DFT results

compound	symmetry	method	result	measured
orthorhombic AgAlO2	-	HSE06	calculated smallest direct band-gap energy Eg,dir 2.64 eV	-
NaMgAlF6	P312, #149	r2SCAN	calculated smallest direct band-gap energy Eg,dir 8.56 eV	-
CdBeSiSe4	I-4	r²SCAN+rVV10	calculated smallest direct band-gap energy Eg,dir 2.08 eV	-
Li2RaBaH6	P4/mmm, #123	HSE06	calculated smallest direct band-gap energy Eg,dir 3.31 eV	-
PbZrMo2S6	P6_3/mcm, #193	r2SCAN	calculated smallest direct band-gap energy Eg,dir 0.87 eV	-
Li2SiS3	Cmc2_1, #36	HSE06	calculated smallest direct band-gap energy Eg,dir 4.35 eV	-
PbMgF6	R-3	HSE06	calculated smallest direct band-gap energy Eg,dir 5.49 eV	-
Sr2GaNbO6	I4/m, #87	r2SCAN	calculated smallest direct band-gap energy Eg,dir 3.90 eV	band gap = 3.8 eV (powder, diffuse reflectance)
LiBe3AlO5	P3m1	HSE06	calculated smallest direct band-gap energy Eg,dir 9.13 eV	-
SrAlH5	Ama2, #40	HSE06	calculated smallest direct band-gap energy Eg,dir 4.81 eV	-
Bi2Zr2S7	R-3m, #166	HSE06	calculated smallest direct band-gap energy Eg,dir 1.55 eV	-
NaYTe2	R-3m	HSE06	calculated smallest direct band-gap energy Eg,dir 2.97 eV	-
2H beta-GaSe	-	HSE06+D3	calculated smallest direct band-gap energy Eg,dir 1.82 eV; calculated density 5.21 g/cm3; energy relative to the most stable decomposition products -88 meV atom⁻¹	smallest direct gap = 1.97 eV (powder, diffuse reflectance), density = 5.03 g/cm³ (hexagonal)
Ca2HgBr6	Pnnm	rev-vdW-DF2	calculated smallest direct band-gap energy Eg,dir 2.08 eV	-
K3MoO4(OH)	Cc, #9	HSE06	calculated smallest direct band-gap energy Eg,dir 4.92 eV	-
Si5O9Br2	R3m, #160	HSE06	calculated smallest direct band-gap energy Eg,dir 6.52 eV	-
Sc3AlO6	R-3, #148	HSE06	calculated smallest direct band-gap energy Eg,dir 6.34 eV	-
Sr3YScO6	R-3c, #167	r2SCAN	calculated smallest direct band-gap energy Eg,dir 4.20 eV	-
Cs2KHF2	I4/mmm, #139	HSE06	calculated smallest direct band-gap energy Eg,dir 4.77 eV	-
ordered In0.25Ga0.75N	P6_3mc, #186	HSE06	calculated smallest direct band-gap energy Eg,dir 2.33 eV	In0.25Ga0.75N (alloy, wurtzite, P63mc): band gap = 2.71 eV (film, spectroscopic ellipsometry)
cubic Na3SbSe4	-	HSE06	calculated smallest direct band-gap energy Eg,dir 1.93 eV	-
LiYS2	R-3m, #166	HSE06	calculated smallest direct band-gap energy Eg,dir 3.98 eV	-
Sr2IrTaO6	C2/m, #12	r2SCAN	calculated smallest direct band-gap energy Eg,dir 1.91 eV	-
Bi2O3	P-3m1, #164	HSE06	calculated smallest direct band-gap energy Eg,dir 2.41 eV	Bi2O3 (β, tetragonal, P-421c): band gap = 2.58 eV